Calculated properties

compound  space group  experiment  method  atomic volume [Å³ per atom]
triclinic C₁₀H₁₂F₆NO₂P  No. 2  -  r2SCAN+rVV10  9.1
Hf2Ir2Au  P4/mbm  -  r2SCAN meta-GGA  18.0
monoclinic Tl₃Ho₂TmSe₆ (thallium holmium thulium selenide)  No. 12  -  r2SCAN+rVV10  28.0
hexagonal TbAuGe (terbium gold germanide)  No. 186  -  r2SCAN meta-GGA  20.9
Rb2K4Au2O  I4/mmm  -  r2SCAN meta-GGA  36.5
rhombohedral Sc-Pd-Zn compound Sc₄Pd₂Zn  No. 166  -  r2SCAN meta-GGA  19.9
Zr5Pt  Cm  -  r2SCAN meta-GGA  22.0
orthorhombic La-Pt-In compound La₂Pt₉In  No. 65  -  r2SCAN meta-GGA  19.1
SrV2O(PO4)2  Pnma  volume = 12.43 Å³/atom (diffraction)  r2SCAN+U  12.6
triclinic Al₃(PO₄)₂F₃·7H₂O  No. 2  volume = 8.72 Å³/atom (diffraction)  r2SCAN+rVV10  8.5
UBiSb  P4/nmm  -  r2SCAN+rVV10  29.2
orthorhombic MgZr₃N (magnesium zirconium nitride)  No. 63  -  r2SCAN meta-GGA  18.7
monoclinic CuZn(OH)₃Cl  No. 11  -  r2SCAN+U+rVV10  10.8
tetragonal Ti-Ir-Pd compound Ti₅IrPd₄  No. 123  -  r2SCAN meta-GGA  15.4
TmMo6Se8  R-3  -  r2SCAN meta-GGA  20.4
cubic Ho-Rh-In compound Ho₄RhIn  No. 216  -  r2SCAN meta-GGA  25.7
monoclinic Ca-Cu-Au compound CaCuAu₄  No. 12  -  r2SCAN meta-GGA  18.8
tetragonal Nb-V-Ru compound NbVRu  No. 129  -  r2SCAN meta-GGA  15.0
UTe2Br  C2/m  -  r2SCAN+rVV10  32.6
rhombohedral Zr-Nb-V compound Zr₃NbV₈  No. 160  -  r2SCAN meta-GGA  16.5
Ba4PaRu3O12  Cm  -  r2SCAN meta-GGA  14.7
tetragonal Mg₃₀ZnSnO₃₂ (magnesium zinc tin oxide)  No. 123  -  r2SCAN meta-GGA  9.6
orthorhombic Fe-Zn compound Fe₅Zn₃  No. 25  -  r2SCAN meta-GGA  12.5
Cu2HgGeTe2Se2  Fmm2  -  r2SCAN+rVV10  25.5